formula & symmetry & case & experiment & method & remark & result \\
\hline
chalcopyrite-type ZnSiP$_{2}$ & - & under an applied pressure of 10 GPa & - & PBEsol & - & volume 17.1 Å³ per atom \\
Cr2FeAl & Pmmm & -2.4% biaxial strain in the (001) plane & - & optB88-vdW+SOC & - & density of states N(E) averaged over approximately E$_{F}$ ± 0.2 eV 0.992 states/eV per atom; maximum site-projected spin moment 0.004 Bohr magnetons \\
tetragonal Cu$_{2}$IrZn & P4/mmm, No. 123 & - & - & AM05 & - & density of states N(E) averaged over approximately E$_{F}$ ± 0.2 eV 0.487 states/eV per atom; average electron speed at the Fermi level 5.085 10⁵ m/s \\
tetragonal NbRh & P4/mmm, No. 123 & - & - & PET-OMat-S (machine-learned potential) & - & enthalpy of formation -0.39 eV atom⁻¹ \\
hexagonal LaTeF & P6$_{3}$/mmc, No. 194 & - & - & PBEsol & - & effective mass of electrons 0.25 m₀ \\
tetragonal CaAuAl & P4/nmm, No. 129 & - & - & OFR2 & - & enthalpy of formation -0.67 eV atom⁻¹ \\
Ti2Rh4SiGe & Cmmm & - & - & PET-OMat-S (machine-learned potential) & - & volume 14.1 Å³ per atom \\
trigonal SrMgCu$_{2}$Si$_{2}$ & P-3m1, No. 164 & - & - & r2SCAN & - & enthalpy of formation -0.31 eV atom⁻¹ \\
monoclinic BaMg$_{3}$SnN$_{4}$ & Cm, No. 8 & - & - & PET-OMat-S (machine-learned potential) & - & bulk modulus B$_{0}$ 96 GPa \\
monoclinic Ni$_{4}$MgSb & C2/m, No. 12 & - & - & SOGGA & - & calculated energy band gap 0.00 eV \\
Zn5NiO6 & C2/m & +3% shear strain between [100] and [010] & - & HSE06 & - & calculated energy band gap 2.67 eV \\
Y3ScAs3S & Amm2 & - & - & r2SCAN & - & enthalpy of formation -1.92 eV atom⁻¹ \\
CaMn2Sb2 & P21/m & on the lattice of CaMn2Bi2 & - & MS0 & - & magnetic moment 1.51 μB per atom \\
orthorhombic GaAlPSb & Pmc2$_{1}$, No. 26 & - & - & TASK & - & calculated energy band gap 1.05 eV \\
monoclinic AgSbO$_{2}$ & C2/c, No. 15 & - & - & HSE06 & - & calculated energy band gap 2.21 eV \\
cubic TiRuAl$_{2}$ & F-43m, No. 216 & - & - & LDA & - & calculated energy band gap 0.50 eV \\
trigonal RbGaGeCl$_{6}$ & P312, No. 149 & - & - & PBEsol & - & G$_{Hill}$ 4.99 GPa; Young's modulus (Voigt–Reuss–Hill average) 13.61 GPa; elastic stiffness constant C$_{11}$ 29.76 GPa; elastic stiffness constant C$_{12}$ 21.18 GPa; elastic stiffness constant C$_{13}$ 11.23 GPa; elastic stiffness constant C$_{33}$ 16.52 GPa \\
tetragonal PbTiO3 & P4mm & -2.4% uniaxial strain along [100] & - & HSE06 & - & calculated energy band gap 3.03 eV \\
orthorhombic Zr$_{2}$TiSi$_{6}$ & C222, No. 21 & - & - & PBEsol+SOC & doubtful: it includes the strain energy of another functional's geometry & enthalpy of formation -0.61 eV atom⁻¹ \\
rhombohedral Ta$_{2}$GaC & R-3m, No. 166 & - & - & PBEsol & - & density of states N(E) averaged over approximately E$_{F}$ ± 0.2 eV 0.458 states/eV per atom; average electron speed at the Fermi level 5.103 10⁵ m/s; directionally averaged bare plasma frequency 5.209 eV; ab-plane unscreened plasma frequency 5.302 eV; c-axis unscreened plasma energy 5.020 eV; ρ × λ (directional average) 11.35 10⁻¹⁶ Ω m² \\
CsGeH3 & R3m & - & - & HSE06 & - & volume 20.6 Å³ per atom \\
orthorhombic Fe$_{2}$CoNi & F222, No. 22 & - & - & PBEsol & - & volume 10.8 Å³ per atom \\
wurtzite ZnS & P63mc & - & ZnS (phase not stated): thermal conductivity 27 W/(m K) (polycrystal, CVD, multispectral grade); ZnS (sphalerite, F-43m): thermal conductivity 26.6 W/(m K); ZnS (wurtzite, P63mc): thermal conductivity 27 W/(m K) (in the basal plane) & PBEsol & - & lattice thermal conductivity (κ$_{xx}$ + κ$_{yy}$ + κ$_{zz}$)/3 at 300 K 41.61 W/m·K; lattice thermal conductivity perpendicular to the c axis at 300 K 40.49 W/m·K; c-axis phonon thermal conductivity κ$_{ph}$ at T = 300 K 43.85 W/m·K; isotopically pure lattice thermal conductivity κ$_{pure}$ at 300 K, averaged over x, y and z 47.33 W/m·K \\
SnTa2O6 & C2/c & - & - & HISS+SOC & - & calculated energy band gap 3.39 eV \\
GeSiO4 & I41md & +2% uniaxial strain along [110], other dimensions held & - & r2SCAN & - & strain energy 3.844 meV per atom; applied uniaxial stress (σ > 0 for tension) 7.071 GPa \\
rhombohedral Zr$_{2}$AlN & R-3m, No. 166 & fixed Zr$_{2}$InN cell & - & HSE06 & without LO-TO splitting & highest optical phonon frequency at Γ 500 cm⁻¹ \\
CuIn2SnBi & P3m1 & - & - & r2SCAN & - & enthalpy of formation 0.09 eV atom⁻¹ \\
tetragonal WMoSn & I4/mmm, No. 139 & - & - & PBEsol & without LO-TO splitting & highest optical phonon frequency at Γ 250 cm⁻¹ \\
orthorhombic ZnCd$_{4}$SSe$_{4}$ & Imm2, No. 44 & - & - & LDA & - & enthalpy of formation -0.56 eV atom⁻¹ \\
tetragonal Mn$_{3}$PtAs & P-4m2, No. 115 & - & - & PBEsol & - & density of states N(E) averaged over approximately E$_{F}$ ± 0.4 eV 0.765 states/eV per atom; ω$_{max}$(Γ) of the simulation cell 306.5 cm⁻¹ \\
orthorhombic Mg$_{3}$Rh$_{2}$Cu & Cmmm, No. 65 & - & - & HSEsol & - & density of states N(E) averaged over approximately E$_{F}$ ± 0.2 eV 0.171 states/eV per atom; G$_{Hill}$ 61.06 GPa; Young's modulus (Voigt–Reuss–Hill average) 155.3 GPa; Poisson's ratio (Hill) 0.272; longitudinal sound speed in the polycrystalline material 5.459 km s⁻¹; polycrystalline shear wave velocity 3.054 km s⁻¹ \\
HP1-SiS$_{2}$ & - & under an applied pressure of 2 GPa & SiS2 (I-42d) at ambient pressure: volume 21.34 Å³/atom (diffraction) & rVV10 & - & volume 21.3 Å³ per atom \\